We ran MACE-MPA-0 (machine-learned potential) on TaYO4 (space group P-4m2) and found that its volume is 11.7 Å³ per atom. Experimentally, TaYO4 (P2/c) has a volume of 12.25 Å³/atom (diffraction).
We ran DFT-PBEsol on ZnMg3Se4 (space group Pm-3m) and found that its volume is 20.0 Å³ per atom.